We ran r2SCAN, against HSE06's band edges on Mn substituting for Si in alpha-silicon nitride and found that its donor ionization energy ΔED from the conduction band edge is 4.73 eV, its acceptor ionization energy ΔEA from the valence band edge is 2.39 eV, its depth ΔE of the deepest defect level from the closer of Ec and Ev is 2.44 eV, its defect PL peak position is 2.89 eV and its classical capture barrier height in the configuration coordinate diagram is 2.60 eV.
When the triclinic Fe8TaO4(PO4)7 (001) surface (P1, no. 1) is calculated with r2SCAN+U (remark: perhaps lowered by a distortion), the specific surface energy is 0.6 J m-2.
We ran r²SCAN on monoclinic wolframite-type CuWO4 (P2/c) and found that its magnetic moment per atom is 0.0 μB per atom.
We ran r²SCAN on orthorhombic La2RhSi (Amm2, no. 38) and found that its magnetic moment per atom is 0.0 μB per atom.
We ran the free ion's multiplets on tetragonal Ba3Ho2O6 (I4/mmm, no. 139) and found that its theoretical free-ion effective moment per f ion at 300 K is 10.5 μB.
When the wolframite-type magnesium tungstate (010) surface (P2/c, no. 13) is calculated with r²SCAN, the IP is 7.3 eV.
When the (0001) surface of Nd3Dy (P63/mmc) is calculated with r²SCAN, the non-dissociative H2 adsorption energy with the r2SCAN functional is -0.13 eV.
We ran r2SCAN+rVV10 on tetragonal tetrapalladium sulfide (P-42_1c, no. 114) and found that its heat of formation is -0.2 eV/atom. When Pd4S (P-421c) is measured, the formation enthalpy is -68 kJ/mol (298 K, thermochemical tables).
When orthorhombic La2CoC (Immm, no. 71) is calculated with r2SCAN+rVV10, the mass density is 5.96 g/cm^3, the formation energy with respect to competing phases is 17 meV per atom, the cohesion energy is 5.46 eV/atom and the density of states at the Fermi level is 0.77 per eV per atom.
When trigonal BaPt2O6 (P-31m, no. 162) is calculated with r2SCAN+rVV10, the average volume per atom is 15 Å^3/atom.
We ran HSE06 with spin-orbit coupling where it matters, at 300 K on Th3AsN3 (R3m) and found that its valence-band DOS effective mass md* from HSE06 is 0.72 m0.
We ran r2SCAN+rVV10 on rhombohedral GeSbTe3 (R3m, no. 160) and found that its heat of formation is -0.1 eV/atom.
When orthorhombic Ti5Co2Zn4 (Pbam, no. 55) is calculated with r²SCAN (remark: the magnetic order is undecided), the magnetic moment per atom is 0.0 μB per atom.
We ran HSE06 on hexagonal Sr3Co(CN)3 (P6_3/m, no. 176) and found that its computed minimum direct band gap is 2.03 eV and its bandgap calculated with spin–orbit coupling (SOC) is 1.68 eV.
We ran r2SCAN with the RPA's correction on a neutral S vacancy in BaGa2GeS6 (P1) and found that its RPA-corrected E_f(V_S) is 1.96 eV.
We ran r²SCAN on Ti2Co7 (Fmmm) and found that its shear modulus of elasticity is 78 GPa and its Young modulus is 205 GPa.
We ran r²SCAN on the tetragonal Cu2CdO4 (213) surface (I4_1/a, no. 88) (remark: may be polar) and found that its specific surface energy is 1.5 J m-2.
When the monoclinic BaPd2Se4 (011) surface (P2_1/m, no. 11) is calculated with r²SCAN (remark: may be polar), the specific surface energy is 0.6 J m-2.
When tetragonal Fe3Co4Ge (P4/nmm, no. 129) is calculated with r²SCAN, the average formation energy E_f for a vacancy set is 0.87 eV.
When roquesite (copper indium sulfide) is calculated with r²SCAN, the mass density is 4.75 g/cm^3, the formation energy with respect to competing phases is -43 meV per atom and the cohesion energy is 3.68 eV/atom. In the lab, it shows a density of 4.75 g/cm³ (chalcopyrite).
When the MoSi2-type Zr2Pd (110) surface is calculated with r²SCAN, the vacuum work function is 3.8 eV.
We ran HSE06 on tetragonal Li2MnSiS4 (I-4, no. 82) and found that its computed band gap Eg is 3.9 eV.
We ran r2SCAN+U on La3Cu28ScO48 (R3) and found that its mass density is 6.49 g/cm^3 and its formation energy with respect to competing phases is 102 meV per atom.
We ran r²SCAN on the (010) surface of Ra2Nb2O7 (Cmcm) and found that its IP is 7.2 eV.